trigonal Ca₂YTe₃ in P-3m1 by MACE-MPA-0 (machine-learned potential) (remark: without LO-TO splitting) => highest optical phonon frequency at Γ 173 cm-1
rhombohedral NbW₂B₆ in R-3m by LAK (remark: doubtful: it includes the strain energy of another functional's geometry) => formation energy from the elements -0.3 eV/atom
trigonal YAlSi₂ in P-3m1 by HSE06 => mean atomic volume 20 Å3/atom
rhombohedral Sn₃Ge₁₂Si in R3m by SevenNet-l3i5 (machine-learned potential) => compression modulus 55 GPa
rhombohedral CdHg₃S₄ in R3m, ε_[11-20] = +2.4%, uniaxial by GAM => mean atomic volume 28 Å3/atom
trigonal Zr₃Pt₂NiGe₃ in P3m1 by PET-OMat-S+D3(BJ) (machine-learned potential) => mean atomic volume 18 Å3/atom
monoclinic Sr₈Te₃SeH₈ in C2/m by PBEsol => formation energy from the elements -1.1 eV/atom
orthorhombic RbLi₂BrCl₂ in Immm, ε_[010] = -1.6%, uniaxial by r²SCAN => mean atomic volume 24 Å3/atom
cubic CsCrO₂ in Fd-3m by HLE17 => magnetic moment per atom 0.8 μ_B/atom
tetragonal CsBH₂F₂ in P-4m2, ordered, space group Pmm2, 67% unlike pairs by PBEsol => compression modulus 13 GPa
rhombohedral LiSc₄Ir₂ in R-3m by r²SCAN => mean atomic volume 19 Å3/atom
tetragonal Ni₂AgPb in I4/mmm by r²SCAN => formation energy from the elements 0.2 eV/atom
SrCa3Ge4O12 in Pm by PBEsol => calculated smallest direct gap 2.011 eV
Mg4AgAl3 in P4/mmm by PET-MAD-S 1.6 (machine-learned potential) => G_VRH 32.84 GPa, Young's modulus E in the Hill approximation 82.56 GPa, C11 106.3 GPa, C12 22.01 GPa, C13 41.35 GPa, C33 87.41 GPa
orthorhombic RhAs in Pnma, ε_[001] = -0.8%, uniaxial by r²SCAN => mean atomic volume 16 Å3/atom [lab value: unstrained RhAs (Pnma): volume 15.09 Å³/atom (diffraction)]
trigonal Mn₂Rh₃Sb in P-3m1 by r²SCAN => formation energy from the elements -0.5 eV/atom
monoclinic Cu₂HgGeS₄ in C2 by PBEsol => ΔE vs. I-42m order 14.75 meV atom⁻¹
tetragonal Pb₂HfTiO₆ in P4/mmm by MACE-MPA-0 (machine-learned potential) (remark: without LO-TO splitting) => highest optical phonon frequency at Γ 718 cm-1
tetragonal Ti₆RuRh in I4/mmm by HSE06 => calculated electronic band gap 0.0 eV
trigonal CdTiTeO₆ in P-31c by r²SCAN => hole effective mass (harmonic mean over directions) 1.686 m0, ΔE vs. P312 order -0.640 meV atom⁻¹
rhombohedral Sc₂Ir₃Sn₂ in R3m by HSE06 => formation energy from the elements -0.9 eV/atom
CsRbNaAs in P63mc, at 4 GPa by PBEsol => electron effective mass 0.17 m0
orthorhombic LaPb₂ in Cmmm by PBEsol => mass per unit volume 10.30 g/cm^3, average nearest-neighbor distance 3.319 Å, a 4.704 Å, b lattice parameter 15.74 Å, c-axis lattice parameter 4.821 Å, mean radius of the first coordination shell around the lead site 3.448 Å
Ca6Mg2CN in P4/mmm, at 0.5 GPa by r²SCAN => mean atomic volume 26 Å3/atom
Ge2SeTe in Pmn21 by rev-vdW-DF2 => mean atomic volume 26 Å3/atom
MnFe4Pt3 in Pmm2 by r²SCAN (remark: not the ground state) => electronic density of states near the Fermi level (within about 0.2 eV) 0.697 states/eV per atom, DOS spin polarization near EF -54.55 %, maximum local spin moment 3.568 μB
tetragonal Pb₂LiCuS₂F₂ in P-4m2, -1.2% biaxial strain parallel to (001) by PBEsol => electron effective mass 0.43 m0
tetragonal LiAg₂NbSe₄ in P-42m by AM05 => compression modulus 19 GPa
alpha-SrSiO₃, -0.5% biaxial strain parallel to (010) by PBE0 => calculated electronic band gap 7.2 eV
ZrAu3 in Pmmn, +3% biaxial strain in the (010) plane by r²SCAN => electronic density of states near the Fermi level (within about 0.2 eV) 0.514 states/eV per atom, energy difference ΔE with respect to the unstrained lattice 19.63 meV atom⁻¹, average in-plane normal stress (+ tensile, − compressive) 5.653 GPa
cubic Fe₃Rh in Fm-3m by r²SCAN => magnetic moment per atom 2.4 μ_B/atom [lab value: Fe0.75Rh0.25 (alloy): saturation moment per atom 2.39 μB (0 K)]
monoclinic PtPdIr₆Si₄ in Pm by PBEsol => mean atomic volume 14 Å3/atom